We ran PET-MAD-S 1.6 (machine-learned potential) on Li2In3Sn2Pb (Pmmm) and found that its lowest Γ-point phonon frequency excluding acoustic modes (imaginary reported as negative) is 32.09 cm-1.

When InGa2N2As (P3m1) is calculated with PET-OMat-S (machine-learned potential), the C44 is 34.39 GPa, the isotropic Poisson ratio (VRH) is 0.315, the empirical Vickers hardness estimate is 6.004 GPa, the polycrystalline longitudinal elastic wave velocity v_l is 5.007 km/s, the isotropic aggregate V_S is 2.602 km/s and the Debye characteristic temperature from elastic data is 338.3 K.

Experimentally, unstrained CoFe (CuZn type, Pm-3m) has an ordered moment of 3 μB (for Fe, ordered state). We ran DFT (PBEsol) on B2 CoFe (Pm-3m) (-1.2% biaxial strain in the (001) plane) and found that its near-Fermi-level density of states (DOS, window half-width ≈ 0.2 eV) is 0.772 states/eV per atom, its Fermi-surface average of v_F is 3.646 10⁵ m/s, its degree of spin polarisation around E_F is -60.04 %, its largest on-site spin moment is 2.691 Bohr magnetons, its strain energy is 2.736 meV/atom and its average of the two in-plane principal stresses (tension taken as positive) is -3.149 GPa.

When an ultrathin sheet of Ga4SeS3 (-1.6% uniaxial strain in its plane, at right angles to a shortest lattice vector) is calculated with r2SCAN meta-GGA (remark: doubtful), the ionization energy is 6.38 eV.

When PtPdSi (P3m1) (on the lattice of PtNiSi) is calculated with DFT (PBE), the near-Fermi-level density of states (DOS, window half-width ≈ 0.2 eV) is 0.295 states/eV per atom.

We ran PET-OMat-S (machine-learned potential) on YSc2InN4 (I4/mmm) and found that its lowest Γ-point phonon frequency excluding acoustic modes (imaginary reported as negative) is 112.5 cm-1.

When Sr2BiFeO6 (Fm-3m) is calculated with DFT (PBEsol) (remark: not the ground state), the near-Fermi-level density of states (DOS, window half-width ≈ 0.2 eV) is 0.271 states/eV per atom, the degree of spin polarisation around E_F is -89.67 % and the largest on-site spin moment is 2.301 Bohr magnetons.

We ran DFT (PBEsol) on BaSrHgAs2 (P3m1) (+3% uniaxial strain along [1-100]) and found that its unit-cell parameter a is 4.696 Å, its unit cell dimension c is 8.017 Å, its crystal density is 6.373 g/cc, its average nearest-neighbor distance is 2.998 Å, its distance from strontium to the closest atom in its first coordination shell is 3.047 Å and its maximum distance from Sr to its first-shell neighbors is 3.736 Å.

We ran DFT (PBE) on CrNi3 (R-3m) (-3.6% biaxial strain in the (0001) plane) and found that its magnetic moment is 0.31 μB per atom.

We ran DFT (PBE) on Ge2SiN4 (P21/m) and found that its unit-cell parameter a is 7.938 Å, its b-axis lattice constant is 3.045 Å, its unit cell dimension c is 7.970 Å, its crystal density is 4.547 g/cc, its average nearest-neighbor distance is 1.788 Å and its conventional-cell β is 119.6 degrees.

We ran PET-OMAD-S+D3(BJ) (machine-learned potential) on GeSi7C8 (Pm) (remark: without LO-TO splitting) and found that its highest optical phonon frequency at Γ is 901 cm-1.

Experimentally, Fe0.25Co0.25Ni0.25Pt0.25 (alloy, Fm-3m) has a saturation moment per atom of 1.456 μB (50 K, isothermal magnetization curve). When FeCoPtNi (Pmmm) is calculated with DFT (PBE), the magnetic moment is 1.39 μB per atom.

We ran DFT (PBEsol) on Mn5O8 (C2/m) (-3.6% uniaxial strain along [010]) and found that its magnetic moment is 0.08 μB per atom.

We ran mBJ on In3PAs2 (Cmc21) and found that its hole effective mass (harmonic mean over directions) is 0.187 m_0.

When YInAlN3 (C2/m) is calculated with vdW-DF2, the volume is 13.0 A^3/atom.

When WMoTe4 (Pm) (-3% biaxial strain in the (001) plane) is calculated with rev-vdW-DF2, the near-Fermi-level density of states (DOS, window half-width ≈ 0.4 eV) is 0.281 states/eV per atom.

We ran DFT (PBE) on Rb5Cl4I (P4/mmm) (remark: without LO-TO splitting) and found that its highest optical phonon frequency at Γ is 154 cm-1.

When Pb5Ge11 (P3m1) (+2% biaxial strain in the (0001) plane) is calculated with r2SCAN meta-GGA, the theoretical band gap is 0.00 eV.

When TiSiO4 (P2) (+1% biaxial strain in the (010) plane) is calculated with rigid-ion Morse (force field), the volume is 15.9 A^3/atom.

We ran SevenNet-l3i5 (machine-learned potential) on LaZnSbS (P4/nmm) (remark: doubtful: it relaxed to a cell whose proportions differ from the given one's by over 8%) and found that its G_VRH is 6.95 GPa, its Young's modulus E in the Hill approximation is 19.98 GPa, its C11 is 80.14 GPa, its C12 is 73.19 GPa, its C13 is 51.47 GPa and its C33 is 45.78 GPa.

We ran r2SCAN meta-GGA on stannite Cu2HgSnSe4 (+1.5% shear strain between [100] and [001]) and found that its average nearest-neighbor distance is 2.471 Å, its distance from tin to the closest atom in its first coordination shell is 2.585 Å and its maximum distance from Sn to its first-shell neighbors is 2.590 Å.

When Ge3Si (P-3m1) (+2% biaxial strain in the (11-20) plane) is calculated with PET-OMAD-S (machine-learned potential) (remark: without LO-TO splitting), the highest optical phonon frequency at Γ is 376 cm-1.

We ran AM05 on Tl2CO3 (C2/m) (+3% biaxial strain in the (010) plane) (remark: doubtful) and found that its hole effective mass (harmonic mean over directions) is 3.485 m_0.

When Ca2ZrSnO6 (P4/mmm) is calculated with DFT (PBE), the lowest Γ-point phonon frequency excluding acoustic modes (imaginary reported as negative) is -149.8 cm-1, the mean electronic dielectric constant ε_∞ is 4.395, the directionally averaged long-wavelength refractive index is 2.096 and the birefringence (n_e − n_o) is 0.002.

When InGa3P4 (R3m) (-3% biaxial strain in the (0001) plane) is calculated with HSE06 hybrid DFT, the theoretical minimum direct band gap is 2.057 eV.

When Zr3CN (R3c) (+2% biaxial strain in the (0001) plane) is calculated with DFT (PBEsol), the unit-cell parameter a is 5.769 Å, the unit cell dimension c is 15.60 Å, the crystal density is 6.641 g/cc, the average nearest-neighbor distance is 2.282 Å, the distance from zirconium to the closest atom in its first coordination shell is 2.275 Å and the maximum distance from Zr to its first-shell neighbors is 2.334 Å.

When LaAu2 (Imma) is calculated with DFT (PBEsol), the theoretical band gap is 0.00 eV.

When GaAl2P2N (P3m1) is calculated with HSE06 hybrid DFT, the theoretical band gap is 0.52 eV.

We ran DFT (PBE) on Ca2CdGe (Fmmm) (+2% uniaxial strain along [001]) and found that its mean ε_trans is -0.409 %.

We ran DFT (PBEsol) on Ba2SnTiO6 (P4/mmm) (+1% uniaxial strain along [100]) and found that its strain energy is 0.908 meV/atom and its applied uniaxial stress (σ > 0 for tension) is 2.334 GPa.

We ran DFT (PBEsol) on Li2IrO3 (C2/m) (+2% uniaxial strain along [001]) and found that its maximum distance from O to its first-shell neighbors is 2.400 Å and its mean ε_trans is -0.599 %.

We ran DFT (PBE) on Fe7Sn4 (P-6m2) and found that its near-Fermi-level density of states (DOS, window half-width ≈ 0.4 eV) is 0.880 states/eV per atom, its degree of spin polarisation around E_F is -48.71 % and its largest on-site spin moment is 2.517 Bohr magnetons.